{"compound": "ordered Ta0.5Nb0.5Te", "space_group": "P-62m", "method": "vdW-DF-cx", "V/N [Å^3/atom]": 21.2}
{"compound": "LaAlO3", "space_group": "Imma", "method": "DFT-HSE06", "V/N [Å^3/atom]": 10.8, "lab value": "LaAlO3 (Pm-3m): volume 11.08 Å³/atom (diffraction)"}
{"compound": "LuMoO4Br", "space_group": "P-1", "system": "uniaxially strained by +1.6% along [001], zero transverse strain", "method": "DFT-PBEsol", "lowest zone-center optical phonon frequency (negative if imaginary) [cm-1]": 49.28}
{"compound": "TiMoTaSe6", "space_group": "P3m1", "method": "rVV10", "elastic stiffness c33 [GPa]": 50.89, "elastic stiffness c44 [GPa]": 15.58, "Poisson's ratio (Hill)": 0.244}